We ran RPA@r2SCAN on Mo2C [I4/mcm] and found that its formation energy is 0.19 eV/atom. In the lab, Mo2C (hexagonal, P63/mmc) shows a formation enthalpy of -11 kcal/mol, or -0.159 eV/atom.
When VFeIrNi [Pmmm] (-0.5% biaxial strain in the (001) plane) is calculated with MACE-MPA-0 (machine-learned potential), the energy relative to the unstrained cell is 0.691 meV/atom and the mean in-plane stress, positive in tension is -1.789 GPa.
We ran PBEsol on Rb2HgF6 [Fm-3m] (-0.8% uniaxial strain along [001]) and found that its energy relative to the unstrained cell is -0.060 meV/atom and its uniaxial stress, positive in tension is 0.095 GPa.
When NbRhCo4 [F-43m] (spins parallel) is calculated with AM05, the density of states within about 0.2 eV of the Fermi level is 1.661 states/eV per atom, the spin polarisation near the Fermi level is -59.00 % and the largest spin moment on one atom is 1.281 μB.
When MoCo2Al [Fm-3m] is calculated with TM, the density of states within about 0.2 eV of the Fermi level is 0.642 states/eV per atom, the mean Fermi velocity is 2.871 10⁵ m/s, the spin polarisation near the Fermi level is 86.23 % and the largest spin moment on one atom is 1.231 μB.
We ran HSE06+D3 on N [C2/m] (at 1.5 GPa) (remark: doubtful: the cell may not be fully relaxed) and found that its lattice constant a is 5.506 Å.
When ordered Sn0.5Ge0.5O2 [Cmmm] (+2.4% biaxial strain in the (100) plane) is calculated with HSE06, the computed smallest direct gap is 2.493 eV.
We ran HSE06 on TiCr2TaC2 [P63/mmc] and found that its computed band gap is 0.00 eV.
We ran PBEsol on YAuZn4 [F-43m] (on the lattice of YRhZn4) and found that its density of states within about 0.2 eV of the Fermi level is 0.581 states/eV per atom.
We ran PET-OMat-S (machine-learned potential) on In2AlSe4 [I-4] and found that its volume is 30.5 Å³/atom.
When Ta5WMn4 [P4/mmm] (at 6 GPa) is calculated with r2SCAN, the density of states within about 0.2 eV of the Fermi level is 0.462 states/eV per atom.
When LiTiNO [Pmmn] is calculated with LDA, the computed band gap is 1.04 eV.
We ran PBEsol+D3(BJ) on InN [P6_3/mmc] (remark: doubtful: it includes the strain energy of another functional's geometry) and found that its energy relative to the R3m structure is 285.3 meV/atom.
We ran vdW-DF3-opt1 on PdNiAu6 [I4/mmm] (-1% biaxial strain in the (001) plane) and found that its density of states within about 0.2 eV of the Fermi level is 0.506 states/eV per atom.
When WSnO4 [Pnna] (+2.4% shear strain between [010] and [001]) is calculated with r2SCAN (remark: doubtful: the differences between the cells may be largely numerical noise or rounding), the computed band gap is 1.29 eV. As measured, unstrained WSnO4 (α (orthorhombic), Pnna) has a band gap of 1.7 eV (indirect, approximate).
We ran r2SCAN+D3(BJ)-ATM on C6H4ClNO2 [P-1] (at 1.5 GPa) and found that its volume is 10.0 Å³/atom. In the lab, C6H4ClNO2 (P-1) at ambient pressure shows a volume of 11.01 Å³/atom (90 K, diffraction).